{"compound": "boron phosphide", "space_group": "R-3m, No. 166", "method": "GW (G₀W₀@PBEsol)", "computed smallest direct gap [eV]": 3.149, "measured": "BP (F-43m): smallest direct gap 4.25 eV (film, photo- and electroreflectance)"}
{"compound": "Ba2PbSnSe3S", "space_group": "Pm", "method": "HSE06", "computed smallest direct gap [eV]": 1.975, "shear modulus (Hill average) [GPa]": 14.81, "Young's modulus (Hill average) [GPa]": 38.35, "Poisson's ratio (Hill average)": 0.294, "longitudinal speed of sound in a polycrystal [km/s]": 3.015, "transverse speed of sound in a polycrystal [km/s]": 1.627}
{"compound": "Zn5S2SeTe2", "space_group": "Cm, No. 8", "system": "+1% biaxial strain in the (001) plane", "method": "HSE06", "computed smallest direct gap [eV]": 1.960, "energy relative to the unstrained cell [meV/atom]": 1.406, "mean in-plane stress, positive in tension [GPa]": 0.932}
{"compound": "SrCuTeF", "space_group": "P4/nmm", "system": "-1.2% uniaxial strain along [100]", "method": "HSE06", "computed smallest direct gap [eV]": 2.542}
{"compound": "CsLiPdO2", "space_group": "C2/m, No. 12", "method": "HISS", "computed smallest direct gap [eV]": 3.052, "hole mass (harmonic mean over directions) [m_e]": 2.321}
{"compound": "SrCaAuAs", "space_group": "F-43m, No. 216", "method": "vdW-DF-C09", "computed smallest direct gap [eV]": 0.540}
{"compound": "CsZnSb", "space_group": "R3m, No. 160", "method": "HSE06", "computed smallest direct gap [eV]": 1.146}
{"compound": "ordered In0.5Ga0.5S", "space_group": "Pmn2_1, No. 31", "method": "r2SCAN0", "computed smallest direct gap [eV]": 3.677}
{"compound": "Ge2Sb2S2Te3", "space_group": "R3m", "method": "HISS+SOC", "computed smallest direct gap [eV]": 0.460}
{"compound": "BaSrSc2Se6", "space_group": "Cm, No. 8", "system": "on the lattice of BaSrSc2Te6", "method": "HSE06", "computed smallest direct gap [eV]": 3.074}
{"compound": "AlBN2", "space_group": "P-4m2, No. 115", "system": "at 2.5 GPa", "method": "WC", "computed smallest direct gap [eV]": 2.980}
{"compound": "In4GaAs4Sb", "space_group": "I-4m2, No. 119", "system": "-0.75% biaxial strain in the (001) plane", "method": "PBE0", "computed smallest direct gap [eV]": 0.769}